DFT results

Formula	Space group	Case	Method	Remark	Result	lab value
orthorhombic monostrontium ruthenate	-	-	DFT-r2SCAN	-	magnetic moment 0.40 μB per atom	saturation moment per atom 0.28 μB (orthorhombic perovskite)
cubic PbS (lead monosulfide)	Pm-3m	-	r²SCANh	-	theoretical band gap 0.00 eV	PbS (Fm-3m): band gap 0.41 eV (powder, diffuse reflectance)
orthorhombic Rb2ZnF4 (rubidium tetrafluorozincate)	Pbam	-	r²SCAN+rVV10	-	mean atomic volume 16.9 Å³/atom	-
tetragonal B4Co4Lu	P4_2/n	-	DFT-r2SCAN	the magnetic order is undecided	site magnetic moment (max.) 0.27 Bohr magnetons; μ_0M_s 0.00 T; magnitude of the spin polarisation P at the Fermi energy 0.0 %; energetic preference for ferromagnetism over the lowest-lying alternative ordering -1 meV per magnetic atom	-
hexagonal FeBO3 (iron(III) borate)	P6_322	-	DFT-r2SCAN	-	mean atomic volume 9.1 Å³/atom	FeBO3 (R-3c): volume 8.95 Å³/atom (diffraction)
LiCrSi2O6	C2/c	-	DFT-r2SCAN	-	mean atomic volume 10.2 Å³/atom	volume 10.15 Å³/atom (335 K, diffraction)
rhombohedral GeLiP	R3m	-	rev-vdW-DF2	-	magnetic moment 0.00 μB per atom	-
orthorhombic In3IrLaMg	Cmcm	-	DFT-r2SCAN	-	magnetic moment 0.00 μB per atom	-
tetragonal GdH4Mo2Nb2	I4/mmm	-	DFT-r2SCAN	-	site magnetic moment (max.) 6.87 Bohr magnetons; μ_0M_s 0.77 T; magnitude of the spin polarisation P at the Fermi energy 13 %; energetic preference for ferromagnetism over the lowest-lying alternative ordering 0.3 meV per magnetic atom	-
BaRh3O6	Cmcm	-	r²SCAN+rVV10	-	E_form -1.44 eV per atom	-
CuCoO3	P1	-	r²SCAN+U	-	E_form -0.91 eV per atom	-
LiFeGe	Cmcm	no spin	DFT-r2SCAN	-	mean atomic volume 12.0 Å³/atom	-
ThZrCl8	C2	-	r²SCAN+rVV10	-	E_form -2.30 eV per atom	-
orthorhombic CoO4Pd	Fdd2	-	DFT-r2SCAN	-	density ρ 6.74 g cm⁻³; decomposition energy ΔEd (compound minus competing phases) 40 meV/atom; crystal binding energy relative to isolated atoms 4.10 eV per atom; DOS(EF) 0.29 per eV per atom	-
monoclinic AgBO2 (silver metaborate)	P2_1/c	-	r²SCAN+rVV10	-	density ρ 5.08 g cm⁻³; decomposition energy ΔEd (compound minus competing phases) 79 meV/atom; crystal binding energy relative to isolated atoms 5.42 eV per atom	-
tetragonal GeHgSe4Zn	I-4	-	r²SCAN+rVV10	-	K0 43 GPa	-
trigonal elemental selenium	P3_121	-	r²SCAN+D3	-	theoretical band gap 1.13 eV	band gap 1.8 eV (0 K)
SrSc2F8	C2/m	-	DFT-HSE06	-	mean atomic volume 11.7 Å³/atom	-
cubic NaNbF6 (sodium hexafluoroniobate(V))	Fm-3m	-	r²SCAN+U	-	magnetic moment 0.00 μB per atom	-
TiP-type ZrAs	P63/mmc	-	DFT-r2SCAN	-	E_form -1.33 eV per atom	-
monoclinic AgP2 (silver diphosphide)	P2_1/c	-	DFT-PBE	-	theoretical direct band gap 0.66 eV	-
monoclinic Au2Cu4O7	C2	-	DFT-r2SCAN	-	E_form -0.48 eV per atom	-
orthorhombic N2SeSr4	Cmcm	-	DFT-r2SCAN	-	mean atomic volume 24.1 Å³/atom	-
matlockite-type bismuth(III) oxyiodide	-	-	rev-vdW-DF2	-	magnetic moment 0.00 μB per atom	-